Calculated properties

Crystal, Symmetry, System, expt., Functional, Remark, Result
cubic Ni3RuSi8, Pm-3m, -, -, MS2, -, computed band gap 0.00 eV
3R-MoS2, R3m, "sheet, 1 layer", -, HSE06@PBE, "doubtful: the step to a band edge, which was taken from another method's bands, may not hold here", computed smallest direct gap 2.439 eV
gray antimony (Sb), -, "Pb at a substitutional site (Pb_Sb), site fraction 1/32", -, PBEsol, doubtful, substitution energy 0.04 eV
rhombohedral Cd5S4Se, R3m, "(11-20)-oriented surface, 8.3 Å thick film", -, PET-OMAD-S (machine-learned potential), -, surface energy 0.39 J/m²
orthorhombic Sn3ZnO4, Amm2, -, -, PBE+D3(BJ), -, energy of formation -1.27 eV per atom
monoclinic Pb3Se2Te, C2/m, "Ga-on-Pb substitution (Ga_Pb) (site 2 of 2), site fraction 1/15", -, PBE, doubtful, substitution energy 0.55 eV
V3B4, Immm, "(100) surface, 4.4 Å film", -, r2SCAN, -, work function 4.75 eV
AsPTe3, -, "neutral P vacancy in a sheet, 30-atom cell, from the pure elements", -, r2SCAN, doubtful: it includes the strain energy of another functional's geometry, defect formation energy 1.26 eV
trigonal Ta2NbC3, P-3m1, "(10-10)-oriented surface, 11.0 Å thick film", -, PET-OMat-S (machine-learned potential), -, surface energy 3.05 J/m²
tetragonal GeO2, P4_32_12, "neutral vacancy on the Ge sublattice (V_Ge), supercell size: 24 atoms", -, PBE, doubtful, largest spin moment on one atom 0.583 μB
LiSn2As2, -, "film with its surfaces parallel to the (11-20) planes, approximately 8 Å thick, with Ga on the outermost Sn sites", -, PBE, -, density of states within about 0.2 eV of the Fermi level 0.275 states/eV per atom
ZrSiO4, I-4m2, "(100) surface, 9.3 Å film", bulk ZrSiO4 (phase not stated): band gap 6.5 eV, r2SCAN, -, computed band gap 3.25 eV
orthorhombic GaSBr, Pmmn, -, -, HSE06@PBE, -, computed widest gap near the Fermi level 2.153 eV; computed gap between filled and empty levels 2.153 eV
full-Heusler Co2FeAl, -, "(110)-oriented surface, 4.0 Å thick film", -, PBE, -, density of states within about 0.2 eV of the Fermi level 1.019 states/eV per atom; spin polarisation near the Fermi level -45.62 %; largest spin moment on one atom 2.665 μB
Cd2ZnS3, F222, -, -, PBEsol, doubtful, static permittivity 9.7
Hf3SSe2Te3, P3m1, -, -, rev-vdW-DF2, -, density of states within about 0.4 eV of the Fermi level 0.237 states/eV per atom
tetragonal Ti4O5, I4/m, "F-on-O substitution (F_O) (5-fold site), site fraction 1/20", -, r²SCAN+D3(BJ)-ATM, doubtful: it includes the strain energy of another functional's geometry, substitution energy 1.38 eV
Ga2Al5As7, P1, "Mg substituting for Ga, 1 in 4", -, PBEsol, -, lattice constant a 5.686 Å; lattice constant b 6.979 Å; lattice constant c 9.019 Å; mean distance from the doped site to its 4 nearest neighbours 2.566 Å; change in volume per atom 1.105 %
2H-CuAlO2, -, "neutral interstitial F atom (F_i), vs. pure elements, 32 atoms/cell", -, PBE, -, defect formation energy -0.92 eV
monoclinic FeCo2Ni5, Pm, -, -, EAM (force field), -, volume 11.0 Å³ per atom
InAl2P3, Imm2, "(010) surface, 5.9 Å film", -, r2SCAN, -, electron affinity 5.16 eV
tetragonal LaRu2Al2B, P4/mmm, "neutral vacancy on the B sublattice (V_B), vs. pure elements, 24 atoms/cell", -, r2SCAN, -, defect formation energy 1.93 eV
monoclinic Ag2CuSn, P2_1/m, "(010)-oriented surface, 6.9 Å thick film", -, rev-vdW-DF2, -, density of states within about 0.2 eV of the Fermi level 0.325 states/eV per atom
monoclinic CoNi3Ge2Si2, Pm, -, -, PET-OMat-S (machine-learned potential), -, volume 12.8 Å³ per atom
HfSiO4, I41/amd, "(110) surface, 7.0 Å film", -, MACE-MPA-0+D3(BJ) (machine-learned potential), -, surface energy 1.58 J/m²
BiSbSeTe2, Cm, "(010) surface, 4.2 Å film", -, HSE06@PBE, -, computed band gap 1.79 eV
wolframite InTaO4, -, -, volume 11.98 Å³/atom (diffraction), MACE-MPA-0 (machine-learned potential), -, volume 12.5 Å³ per atom
monoclinic InGaAl6P6As2, Cm, -, -, GFN1-xTB (tight binding), -, shear modulus (Hill average) 32.79 GPa; Young's modulus (Hill average) 84.78 GPa; highest zone-centre vibration of the computed cell 413.2 cm⁻¹; energy of mixing from GaAl3P3As and InAl3P3As in the R3m structure -12.47 meV/atom
tetragonal Pd6ZnPb, P4/mmm, "Al-on-Pb substitution (Al_Pb), site fraction 1/4", -, r2SCAN, -, substitution energy -1.29 eV
1T-TaS2, -, -, TaS2 (Fmm2): volume 35.06 Å³/atom (diffraction), rVV10, -, volume 20.0 Å³ per atom
orthorhombic Sn3GeO8, Immm, "neutral vacancy on the Sn sublattice (V_Sn) (site 1 of 2), supercell size: 24 atoms", -, PBE+D3, -, computed widest gap near the Fermi level 0.881 eV; computed gap between filled and empty levels 0.000 eV
orthorhombic HfTiN, Cmmm, "(100)-oriented surface, 10.4 Å thick film", -, PBE, doubtful: it includes the strain energy of another functional's geometry, surface energy 2.07 J/m²